## 1T-hafnium disulphide, uniaxial strain ∥ [1-100]: -1%
r2SCAN+D3(BJ)-ATM results
remark: without LO-TO splitting
highest Γ-point phonon frequency: 336 1/cm
lab value: unstrained HfS2 (P-3m1): highest zone-centre phonon = 338 cm⁻¹ (Raman at room temperature)

## Ni6Al7In2 (R3)
PBE results
near-Fermi-level density of states (DOS, window half-width ≈ 0.4 eV): 0.300 states/eV per atom

## Pt4SSe4Te3 (Cm, no. 8), +1.2% biaxial strain parallel to (001)
PBE+D3(BJ) results
average volume per atom: 21.7 Å^3/atom

## Fe2PtPd (I4/mmm, no. 139)
PBEsol results
net spin moment: 1.62 Bohr magnetons per atom